First-principles data

The (110) surface plane of CoPd (Pmmm, No. 47) (thickness t = 4.2 Å) was studied in r²SCAN, where its net moment equals 1.17 μB per atom.

TiCoCu2 (Pmmm) was studied in PBE, where its net moment equals 0.10 μB per atom.

Within PBEsol, a nanosheet of H₄MgMnO₄ (remark: not the ground state) is found to have a net moment of 0.50 μB per atom.

Within PBEsol, MnSbS₂Br (C2/m, No. 12) is found to have a net moment of 1.00 μB per atom.

Within PBE, the (110) surface of ScTaFeCo (P4mm) (8.7 Å film) is found to have a net moment of 0.04 μB per atom.

Within PBEsol, the (110) surface plane of full-Heusler MnNi₂Al (thickness t = 6.1 Å) is found to have a net moment of 1.02 μB per atom.

Within PBE, Sm3InN (Pm-3m) is found to have a net moment of 3.44 μB per atom.

VSnSe4 (P2/m) was studied in LDA, where its net moment equals 0.11 μB per atom.

The (0001) surface plane of hcp Ni (P6₃/mmc, No. 194) (thickness t = 14.1 Å) was studied in r²SCAN, where its net moment equals 0.70 μB per atom.

CsTiBr3 (P63/mmc) was studied in PBE, where its net moment equals 0.28 μB per atom.

A nanosheet of CdCl2-type NiCl₂ (R3̄m, No. 166) (3L) was studied in r2SCAN0, where its net moment equals 0.67 μB per atom.

Within HSEsol, NiSnBr₆ (R3, No. 146) is found to have a net moment of 0.25 μB per atom.

Within PBEsol, the (110) surface plane of Ru₂FePb (Fm3̄m, No. 225) (thickness t = 8.8 Å) is found to have a net moment of 0.89 μB per atom.

A nanosheet of Fe₂PCl (P4mm, No. 99) (3L) was studied in rev-vdW-DF2, where its net moment equals 1.07 μB per atom.

Within vdW-DF-cx, the (100) surface plane of rutile VO₂ (P4₂/mnm, No. 136) (thickness t = 9.2 Å) is found to have a net moment of 0.33 μB per atom.

Within vdW-DF-cx, Cu₂In₂HfSnO₈ (Imm2, No. 44) is found to have a net moment of 0.02 μB per atom.

The (110) surface plane of Cs₂NiO₂ (I4/mmm, No. 139) (thickness t = 6.2 Å) was studied in PBE+U, where its net moment equals 0.40 μB per atom.

Heusler FeCo₂In (Fm3̄m, No. 225) was studied in PBEsol, where its net moment equals 1.27 μB per atom.

The (100) surface plane of Mn₂FeSn (Ama2, No. 40) (thickness t = 4.2 Å) was studied in PBEsol, where its net moment equals 2.27 μB per atom.

Within LAK, Ti₃Cr₂N₅ (C2/m, No. 12) is found to have a net moment of 0.42 μB per atom.

The (0001) surface of hexagonal Gd2O3 (P-3m1) (17.3 Å film) was studied in r²SCAN, where its net moment equals 2.80 μB per atom.

The (112̄0) surface plane of ErTlSeTe (R3m, No. 160) (thickness t = 4.3 Å) was studied in PBE, where its net moment equals 0.73 μB per atom.

As measured, CoPd3 (alloy, Fm-3m) has a saturation moment per atom of 0.85 μB (magnetic induction). Within r2SCAN+rVV10, L12-ordered CoPd₃ is found to have a net moment of 0.83 μB per atom.

Na₂RuO₃ (C2/m, No. 12) was studied in PBEsol, where its net moment equals 0.33 μB per atom.

Within PBE, a film with its surfaces parallel to the (101̄0) planes of ZrN (about 8 Å thick, with vanadium in place of the outermost zirconium) is found to have a net moment of 0.14 μB per atom.

Within optB88-vdW, the (100) surface plane of RuCoSi₂ (P2₁, No. 4) (thickness t = 4.6 Å) is found to have a net moment of 0.00 μB per atom.

Within vdW-DF-cx, the (11-20) surface of NiPt (P-6m2) (9.5 Å film) is found to have a net moment of 0.53 μB per atom.

MnFeCo (Fmm2) was studied in PBEsol (remark: doubtful), where its net moment equals 1.71 μB per atom.

Within LDA, CaMnSi (P4/nmm) is found to have a net moment of 0.54 μB per atom.

Within LDA, Co₂Al (P3̄m1, No. 164) is found to have a net moment of 0.69 μB per atom.

Within LDA, the (010) surface plane of NbMnP (Pnma, No. 62) (thickness t = 5.4 Å) is found to have a net moment of 0.59 μB per atom.

Within PBE, a film with its surfaces parallel to the (101̄0) planes of Fe₂Ni (t_film ≈ 10 Å, surface ∥ parent {211}_cubic, outermost Fe → Ru) is found to have a net moment of 1.25 μB per atom.